First-principles data

With vdW-DF-cx, we obtain for SrLaAgSn in F-43m a V/N of 29.3 Å^3/atom.

With r2SCAN+SOC, we obtain for LaAu<sub>2</sub>Si<sub>2</sub> in I4/mmm a V/N of 19.5 Å^3/atom. Measurements on it find a volume of 19.15 Å³/atom (diffraction).

With WC, we obtain for AgGaSe<sub>2</sub> (AGSe) in P-4m2 a V/N of 24.5 Å^3/atom. Experimentally, AgGaSe2 (I-42d) has a volume of 24.26 Å³/atom (diffraction).

Calculations on Na<sub>2</sub>PdH<sub>4</sub> in I4/mmm with SevenNet-l3i5 (machine-learned potential) yield a V/N of 13.5 Å^3/atom.

With vdW-DF3-opt2, we obtain for ordered GaP<sub>0.8</sub>Sb<sub>0.2</sub> in I-4m2 a V/N of 22.0 Å^3/atom.

With MACE-MPA-0 (machine-learned potential), we obtain for Rb<sub>2</sub>KAu<sub>3</sub>Bi<sub>2</sub> in R-3m (under an applied pressure of 3 GPa) a V/N of 30.8 Å^3/atom.

Calculations on SrN<sub>2</sub> (strontium diazenide) in I4/mmm with HSE06 hybrid DFT yield a V/N of 15.2 Å^3/atom.

Calculations on Cu<sub>3</sub>PSe<sub>4</sub> (copper selenophosphate) in P-43m with PET-OMat-S (machine-learned potential) yield a V/N of 21.1 Å^3/atom. Measurements on Cu3PSe4 (Pmn21) find a volume of 20.45 Å³/atom (diffraction).

Calculations on Fr<sub>2</sub>GeCl<sub>4</sub> in I4/mmm with HISS yield a V/N of 35.2 Å^3/atom.

With PET-OMat-S (machine-learned potential), we obtain for AuCuCoSn in P3m1 (at 15 GPa) a V/N of 15.6 Å^3/atom.

Calculations on HfSn<sub>2</sub>S<sub>6</sub> in R-3 with vdW-DF3-opt2 yield a V/N of 22.9 Å^3/atom.

Calculations on CuNbO<sub>3</sub> in C2/m ((100) plane strained biaxially by -1.5%) with HSE06 hybrid DFT yield a V/N of 13.7 Å^3/atom. In the lab, unstrained CuNbO3 (C2/m) shows a volume of 13.54 Å³/atom (diffraction).

With r2SCAN+D3(BJ)-ATM, we obtain for ordered Mg<sub>0.2</sub>Zn<sub>0.8</sub>O in I-4 a V/N of 11.7 Å^3/atom.

With PET-OMat-S (machine-learned potential), we obtain for In<sub>5</sub>N<sub>4</sub>P in R3m ([0001] axis strained uniaxially by -2.25%) a V/N of 17.7 Å^3/atom.

Calculations on Ti<sub>2</sub>MoNbRu<sub>4</sub> in P4/mmm with MACE-MPA-0 (machine-learned potential) yield a V/N of 15.0 Å^3/atom.

With TM, we obtain for Ba<sub>3</sub>InO in Pm-3m a V/N of 32.5 Å^3/atom.

Calculations on B3AlAsSb3 in P3m1 with HSE06 hybrid DFT yield a V/N of 19.2 Å^3/atom.

With DFT (PBEsol), we obtain for ZrPdSi in P-6m2 a V/N of 16.3 Å^3/atom.

Calculations on Ca2AsH in P-3m1 with HSE06 hybrid DFT yield a V/N of 25.7 Å^3/atom.

Calculations on ZrNi<sub>4</sub>Au in F-43m with HSE06 hybrid DFT yield a V/N of 12.9 Å^3/atom.

With rVV10, we obtain for W2SnS3Se3 in Cm a V/N of 22.0 Å^3/atom.

Calculations on B<sub>2</sub>AsSb in R3m ([1-100] axis strained uniaxially by +1.5%) with r2SCAN meta-GGA yield a V/N of 16.1 Å^3/atom.

With SevenNet-l3i5 (machine-learned potential), we obtain for YScCu in I4mm a V/N of 22.7 Å^3/atom.

Calculations on ordered BeSe<sub>0.5</sub>Te<sub>0.5</sub> in I-42d ((100) plane strained biaxially by +1.5%) with GFN1-xTB (tight binding) yield a V/N of 19.6 Å^3/atom.